DFT results

r2SCAN+D3(BJ) predicts that C<sub>18</sub>H<sub>10</sub>Cl<sub>2</sub>O<sub>2</sub>S<sub>2</sub> in P-1, triclinic (-3.6% uniaxial deformation along [100]) (remark: doubtful) has an effective mass of electrons of 7.87 mₑ.
r²SCAN predicts that Fr<sub>2</sub>KI<sub>3</sub> in P-3m1, trigonal (ordered P-3m1 structure with 17% unlike-atom pairs) has a relative energy vs. the P-3m1 ordering with 33% heteroatomic pairs of -0.019 meV/atom.
r²SCAN gives Hf<sub>2</sub>TaGe<sub>2</sub> in P4/mbm, tetragonal a cell parameter a of 6.918 Å, a c lattice constant of 3.731 Å, a ρ<sub>calc</sub> of 12.71 g cm⁻³ and an average nearest-neighbor distance of 2.636 Å.
AK13 gives ordered Cs<sub>0.5</sub>K<sub>0.5</sub>ZnSb<sub>0.75</sub>P<sub>0.25</sub> in Cm, monoclinic a calculated minimum direct band gap of 0.665 eV.
r2SCAN+D3(BJ) gives PtNO<sub>2</sub>F<sub>6</sub> in Cmmm, orthorhombic a volume per atom of 12.4 Å³ per atom.
SOGGA gives RbZn2Cl5 in C2 (remark: doubtful) a harmonic average of the effective mass of holes over crystal directions of 1.604 mₑ.
GGA-PBEsol predicts that ordered GeS<sub>0.2</sub>Te<sub>0.8</sub> in R-3m, rhombohedral has a strong optical absorption onset E<sub>onset</sub> at 10 μm⁻¹ of 0.608 eV, a reflectance at 589 nm of 79.65 %, a refractive index n (λ = 589 nm) of 3.320, a k at 589 nm of 6.827, a refractive index n (λ = 193 nm) of 1.587 and a k at 193 nm of 2.168.
HSE predicts that rock-salt indium monotelluride (+2.4% uniaxial deformation along [111]) has a calculated band gap of 0.00 eV. When unstrained InTe (I4/mcm) is measured, the band gap is 0.22 eV (polycrystal, optical absorption).
r²SCAN gives Ga2AlN3 in C222 a compression modulus of 199 GPa.
r²SCAN predicts that Y<sub>2</sub>CuO<sub>4</sub> in I4/mmm, tetragonal has an elastic tensor component C<sub>33</sub> of 266.8 GPa, an elastic tensor component C<sub>44</sub> of 30.95 GPa, a ν<sub>H</sub> of 0.315, a polycrystalline longitudinal sound velocity of 6.522 km/s, a transverse acoustic velocity v<sub>T</sub> in polycrystalline form of 3.388 km/s and a Debye temperature (elastic) of 489.3 K.
PET-OMat-S (machine-learned potential) gives NaCl-type neptunium monophosphide a compression modulus of 64 GPa.
r²SCAN predicts that CaCuFeGe<sub>2</sub> in I-4m2, tetragonal (+1.2% biaxial strain parallel to (001)) (remark: not the ground state) has a volume per atom of 17.5 Å³ per atom.